Q: What does LDA give for CuO4Sr2 (I4/mmm) (+3% uniaxial deformation along [001])?
A: The volume per atom is 12.6 Å3/atom.

Task: estimate the MACE-MPA-0 (machine-learned potential) result for AlCGaO (R3m) (external pressure of 5 GPa).
Answer: minimum optical phonon frequency ω_min at the Γ point (imaginary modes negative) 130.3 1/cm

Task: estimate the LDA result for scandium orthoaluminate (C2/m) (+0.75% biaxial strain parallel to (001)).
Answer: volume per atom 10.2 Å3/atom
In experiments on unstrained ScAlO3 (Pnma), the volume is 9.30 Å³/atom (293 K, diffraction).

Q: What does r2SCAN give for BrKO3 (R3m)?
A: The theoretical Eg^dir is 4.059 eV.